Calculated properties

Q: What does r2SCAN+rVV10 give for GdYI5Br in No. 1?
A: The calculated smallest direct band-gap energy E_g,dir is 2.23 eV.

Task: estimate the r²SCAN result for C14 LaOs2.
Answer: mass density 15.00 g/cm^3, E_coh 6.78 eV/atom and D(E_F) 0.95 per eV per atom

Task: estimate the r2SCAN+U+rVV10 result for Cs2LiMoCl6 in Imm2.
Answer: largest atom-resolved magnetic moment 2.05 μ_B, μ_0M 0.00 T and magnetic energy difference ΔE = E_other − E_FM (lowest-energy other order) -58 meV per magnetic atom

Q: What does r²SCAN give for KGa(CN2)2 in No. 12?
A: The ΔH_f is -0.25 eV/atom.

Q: What does r2SCAN0 give for NaCl-type lithium bromide?
A: The atomic volume is 20.4 Å3/atom.
When it is measured, the volume is 20.81 Å³/atom (diffraction).

Q: What does PBE give for GdNi2Ge2 in I4/mmm?
A: The magnetization M is 0.00 μ_B/atom.

Q: What does r2SCAN+U give for FeF2 (iron(II) fluoride) in No. 60?
A: The ΔH_f is -2.51 eV/atom.
When FeF2 (P42/mnm) is measured, the formation enthalpy is -703 kJ/mol, or -2.43 eV/atom (298 K).

Q: What does PBEsol+DMFT at 600 K with a fixed double counting give for Fe5B2 in No. 65 (double counting: fixed, kelvin: 600)?
A: The relative DMFT spectral weight of the magnetic ions at the poorer gap edge (taken as 0 for no gap or a gap set by a wide band) is 0.0 %.

Q: What does r2SCAN+U give for Sr2La2NiAlO8 in No. 65?
A: The ΔH_f is -3.08 eV/atom.

Task: estimate the PBE result for BaAuGe3 in No. 107.
Answer: atomic volume 23.3 Å3/atom

Q: What does PBE give for MnNi3Ge in No. 129?
A: The ΔH_f is -0.20 eV/atom.

Q: What does HSE06 give for CuInI2 in I4/mcm?
A: The calculated smallest direct band-gap energy E_g,dir is 0.69 eV.

Task: estimate the PBE result for OsCu3Al4 in No. 229.
Answer: magnetization M 0.00 μ_B/atom

Task: estimate the r2SCAN+rVV10 result for K2Co(CO3)2 in No. 12.
Answer: mass density 3.31 g/cm^3, decomposition energy ΔE_d (compound minus competing phases) 6 meV/atom and E_coh 5.29 eV/atom

Q: What does r²SCAN give for KCr2O2N in No. 166?
A: The mass density is 4.76 g/cm^3, the decomposition energy ΔE_d (compound minus competing phases) is 49 meV/atom and the E_coh is 4.72 eV/atom.

Q: What does r2SCANh give for CaCuN in P42/mmc?
A: The ΔH_f is -0.66 eV/atom.

Task: estimate the r2SCAN+rVV10 result for YTeCl in No. 59.
Answer: mass density 4.24 g/cm^3 and E_coh 4.81 eV/atom

Task: estimate the r²SCAN result for Ba2InTaO6 (barium indium tantalate) in No. 225.
Answer: exothermicity of the CO2 uptake reaction 1.43 eV per molecule and relative mass taken up as CO2 in the first step 9.9 %

Task: estimate the rev-vdW-DF2 result for PbBiSe2I in No. 160.
Answer: mass density 7.13 g/cm^3 and decomposition energy ΔE_d (compound minus competing phases) 16 meV/atom

Q: What does HSEsol give for CsCu2Cl3 in Cmcm?
A: The atomic volume is 25.9 Å3/atom.
Experiment gives CsCu2Cl3 (Cmcm) a volume of 26.32 Å³/atom (diffraction).

Task: estimate the PBE result for GaCl (gallium monochloride) in No. 225.
Answer: ΔH_f -0.71 eV/atom

Q: What does r²SCAN give for LaCrIrO6 in P312?
A: The atomic volume is 13.1 Å3/atom.

Task: estimate the G0W0 with the Wannier-Mott model (from r2SCAN) result for CdSnSeBr2 in Cmcm (remark: with the Wannier-Mott model standing in for that equation, estimated for the indirect exciton, with the direct one at 3.14 eV).
Answer: calculated G0W0+BSE optical gap 3.02 eV

Q: What does r²SCAN give for Mn4Ni4PtCd in No. 166?
A: The magnetization M is 1.94 μ_B/atom.

Q: What does PBE give for 2H-copper scandium oxide?
A: The atomic volume is 13.0 Å3/atom.
Experiment gives it a volume of 12.78 Å³/atom (11 K, diffraction).

Task: estimate the r²SCAN result for Mn5FeO8 in No. 148.
Answer: largest atom-resolved magnetic moment 3.87 μ_B, μ_0M 0.53 T and magnetic energy difference ΔE = E_other − E_FM (lowest-energy other order) -109 meV per magnetic atom

Q: What does r²SCAN give for Cu2As2O7 in C2/m?
A: The ΔH_f is -1.07 eV/atom.

Q: What does PBEsol, harmonic give for Fe2V4O13 (iron tetrapolyvanadate) in No. 123?
A: The lowest Γ-point optical phonon frequency (PBEsol, negative if imaginary) is -29 cm-1, the ω_max(Γ) (PBEsol, no NAC) is 953 cm-1, the lowest phonon frequency at cell-doubling q-points (PBEsol, negative if imaginary) is -29 cm-1, the most negative phonon frequency (PBEsol, 0 if no imaginary modes) is -29 cm-1 and the ω_max (PBEsol phonons) is 993 cm-1.

Task: estimate the PBE result for marcasite ruthenium diphosphide.
Answer: shear modulus G 138.9 GPa and elastic modulus (E) 335 GPa

Q: What does r2SCAN+rVV10 give for Na2ZnSiS4 in No. 82?
A: The atomic volume is 21.6 Å3/atom.

Task: estimate the r²SCAN result for LiGe2N3 in No. 44.
Answer: mass density 4.90 g/cm^3 and E_coh 4.37 eV/atom

Task: estimate the r²SCAN result for Pd4Au3Hg in No. 229.
Answer: occupied Au d-band center -3.75 eV